Crystal  Symmetry  System  expt.  Method  Theoretical energy gap [eV]
Ti4TaRu5  P4/mmm  (101) surface, 12.0 Å film  -  HISS  0.0
ordered PbS$_{0.75}$Se$_{0.25}$(001) surface  P2$_1$/m, #11  d$_{slab}$ = 11.9 Å  -  MS0  1.5
Ga$_2$SeTe$_2$  Cc, #9  -  Ga2SeTe2 (defect zincblende with ordered vacancy planes, F-43m): band gap 1.22 eV (optical transmission and reflectance)  HISS  2.3
Eu2CN2Cl2  C2/m  (010) surface, 10.3 Å film  -  DFT-PBEsol  0.4
Co$_3$NbTi$_2$(001) surface  Imma, #74  d$_{slab}$ = 17.6 Å  -  MS-PBEl  0.0
Au$_2$Sn$_2$Sr(010) surface  P2$_1$/m, #11  d$_{slab}$ = 9.2 Å  -  DFT-HSE06  0.0
TaW2Mo  -  (010) film, about 11 Å thick (on the ordered crystal's own axes), with Ru for the outermost Mo  -  DFT-PBEsol  0.0
HfSnS3Se  Imm2  (110) surface, 5.2 Å film  -  DFT-HSE06  2.0